Calculated properties

- YIr2In in P63/mmc, on the lattice of YNi2In: PBEsol density of states within about 0.2 eV of the Fermi level 1.103 states/eV per atom
- OTeZr in No. 186: MS2 density of states within about 0.2 eV of the Fermi level 0.234 states/eV per atom
- Hf2Rh2Zn in P4/mbm: r2SCAN density of states within about 0.2 eV of the Fermi level 0.754 states/eV per atom
- Heusler Co2GaMn: WC density of states within about 0.2 eV of the Fermi level 0.540 states/eV per atom, mean Fermi velocity 1.928 10⁵ m/s, spin polarisation near the Fermi level 78.12 %, largest spin moment on one atom 2.556 μB, magnetocrystalline anisotropy (positive for an easy axis) 0.000 meV/atom, magnetocrystalline anisotropy per volume (positive for an easy axis) 0.000 MJ/m³; vs experimental value: ordered moment 3 μB (L21, for Mn)
- As2Ga2PSb in No. 44, same cell size and shape as Ga2AlPAs2: r2SCAN density of states within about 0.2 eV of the Fermi level 0.360 states/eV per atom
- CoNi4Pd3 in No. 123: PBEsol density of states within about 0.2 eV of the Fermi level 1.409 states/eV per atom, spin polarisation near the Fermi level -73.08 %, largest spin moment on one atom 1.879 μB
- Ti2V6Zr in No. 12, at p = 10 GPa: PBEsol density of states within about 0.2 eV of the Fermi level 1.521 states/eV per atom
- stannite Cu2MnSnS4 in I-42m, +1% uniaxial strain along [001]: PBEsol density of states within about 0.2 eV of the Fermi level 0.153 states/eV per atom, spin polarisation near the Fermi level 27.03 %, largest spin moment on one atom 3.994 μB, energy relative to the unstrained cell 0.239 meV/atom, uniaxial stress, positive in tension 0.453 GPa; vs experimental value: Cu2MnSnS4 (I-42m): ordered moment 4.28 μB (for Mn, at 2 K, by neutron diffraction, on a single crystal)